DFT results

Crystal & Space group & System & Method & net spin moment [μB per atom] & experiment \\
\hline
inverse Heusler Mn$_2$CoGe & - & - & vdW-DF-cx & 0.75 & saturation moment per atom 0.7475 μB (polycrystal, 5 K, SQUID) \\
FePt$_2$Ni$_6$(100) surface & C2/m & film 7.7 angstroms in thickness & DFT (PBEsol) & 0.87 & - \\